DFT results

SrPtGe (P63/mmc, #194); PBE; average volume per atom 25 Å^3/atom
magnesium bichromate (I41, #80); PBE; average volume per atom 37 Å^3/atom
SmAgSn (P63mc, #186); PBE; average volume per atom 25 Å^3/atom
PtSnO4 (I41md, #109); r2SCAN; average volume per atom 11 Å^3/atom
Sc3NiAlSi4 (Cmmm, #65); r2SCAN; average volume per atom 17 Å^3/atom
CaCd2 (P63/mmc, #194); r2SCAN; average volume per atom 25 Å^3/atom
Mg3PtAu2Al3 (P-62m, #189); r2SCAN; average volume per atom 18 Å^3/atom
Pb3Hf2O7 (I4/mmm); HSE06+D3; average volume per atom 15 Å^3/atom
monoclinic tungsten(IV) oxide (P21/c, #14); r2SCAN; average volume per atom 11 Å^3/atom; vs experiment: volume 11.09 Å³/atom (diffraction)
CsZr2Se4 (P2/m, #10); r²SCAN+rVV10; average volume per atom 31 Å^3/atom
AcCoO3 (Imma); HSE06; average volume per atom 12 Å^3/atom
ZnPd2O4 (I41/amd, #141); r2SCAN; average volume per atom 12 Å^3/atom